Simulation summary

Compound & Space group & Case & Method & Result & experimental value \\
\hline
ordered Mg$_{0.25}$Zn$_{0.75}$O & Amm2, no. 38 & uniaxially strained by -1% along [100] & DFT (PBE) & effective mass of electrons 0.22 mₑ & - \\
CoCl2 & - & sheet, +2% uniaxial strain in its plane, at right angles to a shortest lattice vector & r2SCAN meta-GGA & CBM depth below vacuum 5.43 eV & - \\
Hf2ZrNb2N5 & Immm & - & PET-OMAD-S (machine-learned potential) & volume 11.1 Å³/atom & - \\
NiO & - & 2D slab, using the SnO cell parameters & DFT (PBEsol) & mean density of states in a window of roughly ±0.2 eV centred on E$_F$ 0.959 states/eV per atom; spin polarization ratio near the Fermi energy 35.34 %; largest local magnetic moment (spin contribution) 0.150 Bohr magnetons & - \\
PbSi$_5$N$_8$ & R-3m, no. 166 & +4.5% (0001) biaxial strain, out-of-plane dimension fixed & HSE06@PBE & calculated band gap E$_g$ 1.86 eV & - \\
AlSb & F-43m, no. 216 & +1% biaxial strain parallel to (001) & SCAN & lowest Γ-point phonon frequency excluding acoustic modes (imaginary reported as negative) 314.9 1/cm & - \\
ScInGa$_2$S$_6$ & P-3m1, no. 164 & - & r2SCAN meta-GGA & ΔH$_f$ -1.01 eV per atom & - \\
CdSc2O4 & Fd-3m & - & DFT (PBEsol) & effective mass of electrons 0.35 mₑ & - \\
fluorite-type NiSi$_2$ & - & uniaxially strained by +3% along [001] & DFT (PBEsol) & volume 13.1 Å³/atom & unstrained NiSi2 (Fm-3m): volume = 13.17 Å³/atom (diffraction) \\
hexagonal close-packed Ru & - & external pressure of 4 GPa & DFT (PBEsol) & mean density of states in a window of roughly ±0.2 eV centred on E$_F$ 0.778 states/eV per atom; average v$_F$ 6.686 10⁵ m/s; melting temperature T$_m$ 2827 K & Ru (P63/mmc) at ambient pressure: melting point = 2610 K \\
SnSi3C4 & P3m1 & -1.5% biaxial strain in the (0001) plane & GFN1-xTB (tight binding) & strain energy per atom 8.417 meV per atom; average of the two in-plane principal stresses (tension taken as positive) -7.826 GPa & - \\
LiVF3 & R-3 & - & revTPSS & magnetic moment 0.00 μ_B/atom & - \\